{"formula": "V4SiO6", "sg": "Pnma", "xc": "r2SCAN+U", "bulk modulus [GPa]": 181}
{"formula": "Mn2FeGa", "sg": "P4/mmm", "xc": "r2SCAN", "bulk modulus [GPa]": 98}
{"formula": "Li6Mn2ON2S", "sg": "Pc", "xc": "r2SCAN", "bulk modulus [GPa]": 67}
{"formula": "La2MnCo17Ge4Si4", "sg": "Fmmm", "xc": "r2SCAN", "bulk modulus [GPa]": 168}
{"formula": "La3Cu2GaO9", "sg": "P-3c1", "xc": "r2SCAN+U", "bulk modulus [GPa]": 175}
{"formula": "Cu2ZnO4", "sg": "P2/c", "xc": "r2SCAN", "bulk modulus [GPa]": 79}
{"formula": "Ni2PtO4", "sg": "Imma", "xc": "r2SCAN+U", "bulk modulus [GPa]": 172}
{"formula": "BiRuO4", "sg": "C2/c", "xc": "r2SCAN", "bulk modulus [GPa]": 104}
{"formula": "defect chalcopyrite CdGa2Se4", "sg": "I-4", "experiment": "bulk modulus 41.5 GPa (experimental value quoted from Grzechnik et al.)", "xc": "r2SCAN+rVV10", "bulk modulus [GPa]": 41}
{"formula": "Zr3Co3GaSi2", "sg": "P-62m", "xc": "r2SCAN", "bulk modulus [GPa]": 151}
{"formula": "Ti7B10C2", "sg": "R-3m", "xc": "r2SCAN", "bulk modulus [GPa]": 259}
{"formula": "La3Pt2CuAu3", "sg": "P-62m", "xc": "r2SCAN", "bulk modulus [GPa]": 99}
{"formula": "LiMnAl2", "sg": "Fm-3m", "xc": "r2SCAN", "bulk modulus [GPa]": 79}
{"formula": "NbNSe", "sg": "R-3m", "xc": "r2SCAN+rVV10", "bulk modulus [GPa]": 64}
{"formula": "Fe3InGaO6", "sg": "P1", "xc": "r2SCAN+U", "bulk modulus [GPa]": 144}
{"formula": "Mn4SiO10", "sg": "P42/mnm", "xc": "r2SCAN+U", "bulk modulus [GPa]": 259}
{"formula": "CrTe", "sg": "P63/mmc", "xc": "r2SCAN", "bulk modulus [GPa]": 65}
{"formula": "Fe6CoPt", "sg": "R-3m", "xc": "r2SCAN", "bulk modulus [GPa]": 196}
{"formula": "Y2Fe3RhGe4", "sg": "P-4m2", "xc": "r2SCAN", "bulk modulus [GPa]": 117}
{"formula": "NiScO3", "sg": "Cmcm", "xc": "r2SCAN+U", "bulk modulus [GPa]": 188}
{"formula": "CaMg4Te5", "sg": "P63/mmc", "xc": "r2SCAN+rVV10", "bulk modulus [GPa]": 50}
{"formula": "Ni3Cr2O6", "sg": "C2/m", "xc": "r2SCAN+U", "bulk modulus [GPa]": 180}
{"formula": "LaTi3O6", "sg": "Cc", "xc": "r2SCAN+U", "bulk modulus [GPa]": 119}
{"formula": "CsInO2", "sg": "Pbca", "xc": "r2SCAN", "bulk modulus [GPa]": 48}
{"formula": "Re2FeB", "sg": "P63/mmc", "xc": "r2SCAN", "bulk modulus [GPa]": 283}
{"formula": "Ba2Si(BF4)2F6", "sg": "P1", "xc": "r2SCAN", "bulk modulus [GPa]": 44}
{"formula": "CrTiTaS2", "sg": "I4mm", "xc": "r2SCAN", "bulk modulus [GPa]": 69}
{"formula": "Sc2Be6C4O", "sg": "R-3m", "xc": "r2SCAN", "bulk modulus [GPa]": 195}
{"formula": "Nd2Fe3CoSi4", "sg": "P4/nmm", "xc": "r2SCAN", "bulk modulus [GPa]": 125}
{"formula": "Cu5Co13O24", "sg": "I-4m2", "xc": "r2SCAN+U", "bulk modulus [GPa]": 212}
{"formula": "NaCdAs", "sg": "Pnma", "xc": "r2SCAN", "bulk modulus [GPa]": 45}
{"formula": "Ruddlesden-Popper Sr2MnO4", "experiment": "bulk modulus 129 GPa (layered perovskite, quoted from earlier high-pressure experiment)", "xc": "r2SCAN+U", "bulk modulus [GPa]": 138}